DFT results

stishovite (SiO2) was studied in HSE06@PBE, where its computed direct band gap equals 8.151 eV. In the lab, SiO2 (P42/mnm) shows an optical gap of 8.75 eV (single crystal, 290 K, optical absorption threshold). Within SCAN, ZrGeO4 (I-4m2) is found to have a mean atomic volume of 12.4 Å3/atom. Measurements on ZrGeO4 (I41/a) find a volume of 10.41 Å³/atom (diffraction). Within DFT (PBE), tetragonal SrCaRuO4 (I4mm, no. 107) is found to have an average DOS within approximately ±0.2 eV of the Fermi level of 0.471 states/eV per atom and a spin polarisation near the Fermi level of 9.31 %. MnCoB2 (P21/m) was studied in MACE-MPA-0 (machine-learned potential) (remark: not the ground state), where its K0 equals 215 GPa. monoclinic Sn2GeSi7 (Cm, no. 8) was studied in GLLB-SC, where its computed direct band gap equals 0.861 eV. Within DFT (PBE), PdTl2Si2 (P-3m1) is found to have an average DOS within approximately ±0.2 eV of the Fermi level of 0.341 states/eV per atom. Sr2TiNbO6 (P4/mmm) (-1.2% biaxial strain in the (110) plane) was studied in MACE-MPA-0 (machine-learned potential), where its strain energy per atom equals 4.255 meV atom⁻¹ and its mean in-plane stress (negative in compression) equals -4.507 GPa. orthorhombic Ti2SiGe (Pmmm, no. 47) (uniaxial strain ε = -2% along [001]) was studied in DFT (PBEsol), where its average DOS within approximately ±0.2 eV of the Fermi level equals 0.583 states/eV per atom, its strain energy per atom equals 1.216 meV atom⁻¹ and its uniaxial stress (tension positive) equals -1.172 GPa. rhombohedral Sc2AlN3 (R3, no. 146) was studied in DFT (PBEsol), where its direction-averaged hole mass mh (harmonic mean) equals 0.450 m0. Within AM05, tetragonal CdZnO2 (P4/mmm, no. 123) (remark: doubtful) is found to have an average DOS within approximately ±0.2 eV of the Fermi level of 0.041 states/eV per atom. Within DFT (PBEsol), hexagonal Mg2PBr (P-6m2, no. 187) is found to have an E_form of -0.77 eV per atom. Within DFT (PBE), MoRuSe2Te2 (P2/m) is found to have a cell parameter a of 5.560 angstrom, a b of 3.656 angstrom, a lattice parameter c of 6.480 angstrom, a density of 7.702 g/cc, a nearest-neighbor distance averaged over all atoms of 2.570 angstrom and a β (conventional cell) of 92.97 deg.